First-principles data

crystal; symmetry; system; functional; remark; result; measured
HfPt8 intermetallic; I4/mmm, #139; -; PET-OMat-S (machine-learned potential); -; "Voigt–Reuss–Hill shear modulus 76.49 GPa; VRH-averaged elastic modulus E 206.4 GPa; stiffness matrix element C11 354.8 GPa; stiffness matrix element C12 135.9 GPa; stiffness matrix element C13 195.6 GPa; stiffness matrix element C33 292.7 GPa"; -
Hf2Zr3N4; P-3m1; +3% biaxial strain in the (0001) plane; r²SCAN; -; volume per atom 13.7 Å3/atom; -
C16H4F6N2S2; P-1; -; rVV10; -; volume per atom 11.7 Å3/atom; volume 11.86 Å³/atom (93 K, diffraction)
Co5Mo3; P4/mmm; -; EAM (force field); doubtful: it relaxed to a cell whose proportions differ from the given one's by over 8%; volume per atom 13.1 Å3/atom; -
B2 CoFe; Pm-3m; -; RPA@PBEsol; doubtful: it includes the strain energy of another functional's geometry; relative total energy (C2/m phase taken as zero) -352.1 meV/atom; -
AlBiO3 (aluminum bismuth oxide); C2/m, #12; +1% biaxial strain in the (001) plane; r²SCAN; -; "E_onset (α = 10 μm⁻¹) 3.753 eV; reflectivity at 589 nm 16.33 %; refractive index n (λ = 589 nm) 2.356; extinction coefficient κ (λ = 589 nm) 0.000; refractive index n (λ = 193 nm) 2.027; extinction coefficient κ (λ = 193 nm) 1.377"; -
Sr2HfPtO6 (strontium hafnium platinum oxide); C2/m, #12; at 5 GPa; SOGGA; doubtful; hole eff. mass (directional harmonic avg.) 2.829 m₀; -
BaNiTe2O8; R-3; spins up-up-down; PBEsol0; -; calculated band-gap energy 3.10 eV; -
MnFe2Pt intermetallic; I-4m2, #119; on the lattice of MoFe2Pt; LDA; doubtful; μ_orb of the most magnetic element 0.088 μ_B; -
MnAu4Mg3 intermetallic; I4/mmm, #139; -; vdW-DF-C09; -; total magnetic moment per atom 0.50 μ_B/atom; -
CoAg2Cu2Al5 intermetallic; Cm, #8; -; HSE06; -; volume per atom 15.0 Å3/atom; -
RuPt2AgCu4 intermetallic; R-3m, #166; +0.5% biaxial strain in the (11-20) plane; PBEsol; -; "near-Fermi-level density of states (DOS, window half-width ≈ 0.2 eV) 0.752 states/eV per atom; spin polarization near the Fermi level -20.88 %; highest spin magnetic moment among all atomic sites 1.291 μ_B; E(ε) − E(0) 0.515 meV/atom; average of the two in-plane principal stresses (tension taken as positive) 1.622 GPa"; -
monoclinic AlNbO4; -; -; HSE06; doubtful; hole eff. mass (directional harmonic avg.) 2.826 m₀; -
Ti4VN4; I4/m; -; PBEsol; -; calculated band-gap energy 0.00 eV; -
Ta6W5Nb intermetallic; Immm, #71; -1.5% biaxial strain in the (001) plane; vdW-DF; -; near-Fermi-level density of states (DOS, window half-width ≈ 0.4 eV) 0.830 states/eV per atom; -
1:2 ordered perovskite Ba3MgTa2O9; -; at 6 GPa; HISS; -; average electron effective mass 0.64 m₀; -